Simulation summary

Task: estimate the Tersoff (force field) result for hexagonal O2Si in P6_322 (-1.2% (0001) biaxial strain).
Answer: atomic volume 16.2 Å³/atom
As measured, unstrained O2Si (P3221) has a volume of 13.03 Å³/atom (diffraction).

Q: What does DFT-PBE give for rhombohedral InPb in R-3m?
A: The atomic volume is 30.0 Å³/atom.

Task: estimate the DFT-PBE result for tetragonal C2HfNb in P4/mmm.
Answer: atomic volume 11.9 Å³/atom

Task: estimate the DFT-PBE result for Sr2NbTiO6 in P4/mmm.
Answer: atomic volume 12.9 Å³/atom